We ran GGA-PBE on FeCo2NiB4 (Pm, monoclinic) and found that its mean density of states in a window of roughly ±0.2 eV centred on EF is 0.314 states/eV per atom, its spin polarisation of the electronic states near the Fermi level is -28.50 % and its maximum site-projected spin moment is 0.426 Bohr magnetons.

When Nb2CN (P-3m1, trigonal) (ε_biax = +2% in the (0001) plane) is calculated with PET-OMat-S (machine-learned potential), the E_strain is 15.15 meV atom⁻¹ and the half-trace of the in-plane stress tensor (compression negative) is 10.38 GPa.

We ran r²SCAN on Si5GeN8 (Pm) and found that its V/N is 10.7 Å³ per atom.

When AuMnVF6 (P42nm) is calculated with PBE+U, the maximum site-projected spin moment is 4.680 Bohr magnetons.

We ran GGA-PBE on MgSiN2 (magnesium silicon nitride) (R3m, rhombohedral) (ε_biax = -3% in the (0001) plane) (remark: doubtful) and found that its orientationally averaged effective hole mass (harmonic average) is 0.858 m_e.

We ran HSE06@PBE on Cs2PbZnBr6 (Pmm2) and found that its computed minimum vertical band gap is 2.533 eV.

We ran GGA-PBE on ZrSiC2 (R3m, rhombohedral) (uniaxial [0001] strain of +0.8%) and found that its orientationally averaged effective hole mass (harmonic average) is 0.769 m_e, its E_strain is 0.816 meV atom⁻¹ and its σ (uniaxial, tension positive) is 2.439 GPa.

We ran r²SCAN on Cr2SnO6 (Aea2, orthorhombic) and found that its maximum site-projected spin moment is 2.230 Bohr magnetons.

When ordered Sc0.5Al0.5N (C2/m, monoclinic) is calculated with GGA-PBEsol (remark: without LO-TO splitting), the highest optical phonon frequency at Γ is 712 cm-1.

When Cu3SbTe4 (Pm-3m, cubic) is calculated with GGA-PBEsol (remark: doubtful), the mean density of states in a window of roughly ±0.2 eV centred on EF is 0.561 states/eV per atom.

When Mo2CoAl (F-43m, cubic) (at the lattice parameters of Cr2CoAl) is calculated with PW91 (remark: doubtful), the mean density of states in a window of roughly ±0.2 eV centred on EF is 0.443 states/eV per atom.

We ran GGA-PBE on FeCo9 (Amm2, orthorhombic) (pressure: 3 GPa) and found that its computed bandgap is 0.00 eV.

We ran rVV10 on SnF2Br2 (Cmmm, orthorhombic) (ε_biax = +1.2% in the (010) plane) (remark: doubtful) and found that its orientationally averaged effective hole mass (harmonic average) is 4.058 m_e.

We ran r²SCAN on Pb3Si2C3 (Pm) (remark: doubtful: it includes the strain energy of another functional's geometry) and found that its formation enthalpy is 0.77 eV per atom.

When TiRuNi2Si8 (Cmmm, orthorhombic) (pressure: 4 GPa) is calculated with GGA-PBEsol, the longest center-to-vertex distance in the Ti coordination polyhedron is 2.540 Å and the relative change in volume ΔV/V0 is -2.383 %.

Measurements on Co (P63/mmc) find an ordered moment of 1.72 μB (for Co, 0 K, neutron diffraction) and a plasma energy of 3.97 eV (Drude fit by eye to infrared optical constants). We ran GGA-PBEsol on hcp cobalt and found that its mean density of states in a window of roughly ±0.2 eV centred on EF is 0.855 states/eV per atom, its spin polarisation of the electronic states near the Fermi level is -62.26 %, its maximum site-projected spin moment is 1.580 Bohr magnetons, its Drude plasma energy ħω_p averaged over directions is 6.346 eV, its basal-plane Drude plasma energy ħω_p is 6.121 eV and its ħω_p,c is 6.772 eV.

We ran PET-OMat-S (machine-learned potential) on Mn3Fe3Ni4 (P4/mmm, tetragonal) (remark: without LO-TO splitting) and found that its highest optical phonon frequency at Γ is 274 cm-1.

We ran HSE06@PBE on BaSrZr2O6 (Pmm2, orthorhombic) (uniaxial [100] strain of -1%) and found that its computed bandgap is 5.18 eV.

We ran PBE+U on NaNi3O2F6 (P21/c) and found that its computed Eg sampled on the k-grid (possibly larger than the full-zone gap, set to 0 when less than 0.1 eV) is 0.00 eV.

We ran r²SCAN on LaYAl2O6 (P4/mmm, tetragonal) (uniaxial [001] strain of -0.8%) and found that its computed minimum vertical band gap is 3.838 eV.

When ordered Cd0.25Zn0.75O (P3m1, trigonal) is calculated with GGA-PBEsol, the formation enthalpy is -1.34 eV per atom.

We ran BLYP on MnFe2Ni9 (Cmmm, orthorhombic) and found that its net spin moment is 1.21 μB per atom.

When an ultrathin sheet of HfTiS2Se2 (+1% uniaxial strain along the shortest lattice vector) is calculated with HSE, the computed minimum vertical band gap is 0.944 eV.

We ran PET-OMAD-S (machine-learned potential) on ZrTa2 (Fmmm, orthorhombic) (remark: without LO-TO splitting) and found that its highest optical phonon frequency at Γ is 135 cm-1.